Computed values

According to HSE, SnAg$_{3}$NaSe$_{4}$ in P$\bar{4}$3m has a calculated direct gap E$_{g}$,dir of 1.265 eV. At the r2SCAN+rVV10 level, Zn$_{5}$Au in P$\bar{6}$2m (under biaxial strain of -0.5% in the (0001) plane) shows a cell volume per atom of 14.2 Å³/atom. According to GGA-PBEsol, double perovskite barium manganese tungstate in Fm3̄m, #225 (remark: not the ground state) has a maximum atom-resolved spin moment of 4.160 Bohr magnetons. As measured, Ba2MnWO6 (Fm-3m) has an ordered moment of 4.5 μB (for Mn, give or take 0.1, at 2 K, by neutron diffraction, on a powder). According to SCAN+rVV10, TaHfF$_{6}$ in Fm$\bar{3}$m (constrained to the HfVF$_{6}$ lattice) (remark: doubtful: a missing or small moment may come from starting with too little spin, or none) has a calculated bandgap energy of 0.00 eV. At the GGA-PBEsol level, BiIn$_{2}$ in P6$_{3}$/mmc shows a DOS near E$_{F}$ (about ±0.2 eV) of 0.396 states/eV per atom. According to DFT-LDA, Hf$_{2}$GeN$_{4}$ in I$\bar{4}$2d (uniaxial [001] strain of +1.2%) has a strain energy E$_{s}$ of 1.369 meV per atom and a uniaxial tensile stress (negative in compression) of 3.069 GPa. According to HLE16, Cs3KH4O4 in P1 has an average high-frequency dielectric constant of 2.275 and a n$_{avg}$ (long-wavelength limit, mean over directions) of 1.508. At the revTPSS level, Co$_{2}$TaB$_{2}$ in I4/mmm (under biaxial strain of -2.25% in the (110) plane) shows a calculated bandgap energy of 0.00 eV. According to PET-OMat-S (machine-learned potential), MoSi2-type Ti2Pd in I4/mmm (-1.5% biaxial strain in the (100) plane) has a cell volume per atom of 16.0 Å³/atom. Measurements on unstrained Ti2Pd (I4/mmm) find a volume of 16.00 Å³/atom (diffraction). According to r²SCAN, Ru$_{2}$LaMgGe$_{2}$ in P4mm has a room-temperature resistivity of 59.8 μΩ-cm. According to r2SCAN+SOC, Pt$_{3}$P$_{2}$ in P$\bar{4}$m2 (constrained to the Rh$_{3}$P$_{2}$ lattice) has a calculated bandgap energy of 0.00 eV. According to GGA-PBEsol, RuW$_{2}$Ta$_{2}$ in P$\bar{1}$ has a DOS near E$_{F}$ (about ±0.4 eV) of 0.727 states/eV per atom. According to HSE06+D3(BJ), VNICl$_{3}$ in P$\bar{1}$ has a lowest optical-branch frequency at the BZ center (negative for an imaginary mode) of 48.80 1/cm. At the r2SCAN+D3(BJ) level, AlNaCs$_{2}$Br$_{6}$ in Fm$\bar{3}$m shows a cell volume per atom of 31.5 Å³/atom. According to GGA-PBEsol, Al$_{4}$CuAg in P4/mmm (constrained to the AgCuGa$_{4}$ lattice) has a DOS near E$_{F}$ (about ±0.2 eV) of 0.256 states/eV per atom. At the HSE level, Mn$_{7}$Pd in Fm$\bar{3}$m shows a calculated bandgap energy of 0.00 eV. At the DFT-LDA level, Nb$_{2}$InAlO$_{8}$ in P2 (remark: doubtful: it includes the strain energy of another functional's geometry) shows an enthalpy of mixing ΔH$_{mix}$ from the P2/c end members InNbO$_{4}$ and AlNbO$_{4}$ of 28.20 meV per atom. At the HSE06+D3(BJ) level, SbS$_{2}$ in C2/m (under biaxial strain of +0.5% in the (001) plane) (remark: without LO-TO splitting) shows a highest-frequency Γ mode without LO–TO splitting of 515 1/cm. At the r²SCAN level, Ti$_{2}$BTe in R$\bar{3}$m (constrained to the Hf$_{2}$BTe lattice) shows a DOS near E$_{F}$ (about ±0.2 eV) of 0.705 states/eV per atom, a mean Fermi velocity ⟨v$_{F}$⟩ of 3.014 10⁵ m/s, an unscreened plasma energy averaged over polarisation directions of 3.283 eV, an in-plane Drude plasma frequency of 3.876 eV, a ħω_p,c of 1.512 eV and a ρ × λ (directional average) of 15.24 10⁻¹⁶ Ω m². At the HSE level, TaLi$_{7}$O$_{6}$ in R3 (under biaxial strain of +1.2% in the (0001) plane) shows a calculated direct gap E$_{g}$,dir of 5.901 eV. At the HSE level, Ge$_{5}$S$_{4}$Te in R$\bar{3}$m shows a calculated direct gap E$_{g}$,dir of 0.307 eV. At the GGA-PBEsol level, cubic BAs in F-43m (+3.6% shear strain between [110] and [001]) shows a lowest optical-branch frequency at the BZ center (negative for an imaginary mode) of 674.8 1/cm, a Tr(κ$_{L}$)/3 at 300 K of 1182 W/m·K and a mean κ$_{lat}$ of the monoisotopic crystal at T = 300 K of 1361 W/m·K. In experiments on unstrained BAs (zincblende, F-43m), the thermal conductivity is 1300 W/(m K) (single crystal, 298 K). According to GGA-PBEsol, Sr3Ca5N4Se in Cm (remark: doubtful: the cell and its end members may not have kept one structure) has an enthalpy of mixing ΔH$_{mix}$ from the F$\bar{4}$3m end members Ca$_{8}$N$_{4}$Se and Sr$_{8}$N$_{4}$Se of -15.62 meV per atom. According to GGA-PBEsol, In$_{2}$Ga$_{4}$P$_{3}$Bi$_{3}$ in P3m1 has a lowest optical-branch frequency at the BZ center (negative for an imaginary mode) of 18.54 1/cm. According to vdW-DF-cx, KCsH$_{2}$I$_{4}$ in I422 has a Debye temperature from elastic constants of 91.69 K. According to r²SCAN, Mg2SeTe in R-3m (at 1 GPa) has a lowest optical-branch frequency at the BZ center (negative for an imaginary mode) of 82.74 1/cm. According to AM05, Zn$_{4}$Li$_{5}$ in P$\bar{3}$m1 has a calculated bandgap energy of 0.00 eV. At the ωB97X level, Ag$_{2}$Rb$_{2}$SeTe in P$\bar{6}$m2 (-3% (10$\bar{1}$0) biaxial strain, out-of-plane dimension fixed) shows a calculated direct gap E$_{g}$,dir of 4.815 eV. At the r²SCAN level, Si2CGe in P3m1 (+1.6% biaxial strain in the (0001) plane) (remark: doubtful) shows a room-temperature resistivity of 102.7 μΩ-cm. At the GGA-PBEsol level, ZrCuIn2 in P4/mmm shows a compression modulus of 106 GPa. At the GGA-PBEsol level, VTiSiGe3 in C2 shows a cell volume per atom of 14.4 Å³/atom. According to PET-OMat-S (machine-learned potential), Li2Ta2SeS3 in P3m1 (-0.75% uniaxial strain along [1-100]) has a cell volume per atom of 16.4 Å³/atom.